According to r²SCAN+rVV10, orthorhombic MgBaF4 (Cmcm) has an average volume per atom of 13.9 Å3/atom. In experiments on MgBaF4 (Cmc21), the volume is 14.50 Å³/atom (200 K, diffraction).
According to r²SCAN, tetragonal Pb2Co (I4/mcm) (no spin) has an average volume per atom of 20.6 Å3/atom.